compound, symmetry, system, method, remark, highest zone-center phonon frequency [cm-1], measured
NaCl-type magnesium telluride, -, -, GGA-PBE, without LO-TO splitting, 141, "MgTe (phase not stated): zone-centre TO phonon = 235 cm⁻¹ (300 K, Raman spectroscopy)"
ordered Si0.5Ge0.5, Amm2, "biaxially strained by +2.4% in the (100) plane, cell otherwise fixed", GGA-PBE, without LO-TO splitting, 424, "Si0.5Ge0.5 (diamond-type random alloy, Fd-3m): highest zone-centre phonon = 490 cm⁻¹ (film, 300 K, Raman scattering)"
CrTaC2, R-3m, -, MACE-MPA-0 (machine-learned potential), without LO-TO splitting, 600, -
MoNb7N8, Pmm2, -, PET-OMat-S (machine-learned potential), without LO-TO splitting, 640, -
LaCN, C2/m, -, MACE-MPA-0 (machine-learned potential), without LO-TO splitting, 1553, -
YLu2N3, Immm, -, GGA-PBE, without LO-TO splitting, 498, -
BiSbSe2Te, R3m, "biaxially strained by +2.4% in the (0001) plane, cell otherwise fixed", PBE+D3(BJ), without LO-TO splitting, 170, "unstrained BiSbSe2Te (R3m): highest zone-centre phonon = 186.6 cm⁻¹ (5 K, polarised Raman scattering)"
AsSbCl3I3, P3, -, MACE-MPA-0+D3(BJ) (machine-learned potential), without LO-TO splitting, 293, -
ordered TaSi1.5Ge0.5, Amm2, -, PET-OMAD-S (machine-learned potential), without LO-TO splitting, 325, -
NbTaS5, I4mm, -, MACE-MPA-0 (machine-learned potential), without LO-TO splitting, 473, -
MgLi2I4, P-42m, -, GGA-PBEsol, doubtful; without LO-TO splitting, 451, -
ordered InCl0.5Br0.5, Amm2, -, PET-MAD-S 1.6 (machine-learned potential), without LO-TO splitting, 125, -
MgC12, -, "sheet, on the lattice of CdC12", GGA-PBEsol, "doubtful: differences from other cells or methods may come from unequal k-meshes, smearings or other settings; without LO-TO splitting", 1562, -
hcp iridium, P63/mmc, under an applied pressure of 20 GPa, MEAM (force field), without LO-TO splitting, 303, -
Bi3Sb, R3m, -, PET-OMAD-S (machine-learned potential), without LO-TO splitting, 128, -
ZrHf2Y, Pmm2, "+3.6% strain along the [001] axis, no transverse cell relaxation", GGA-PBEsol, without LO-TO splitting, 161, -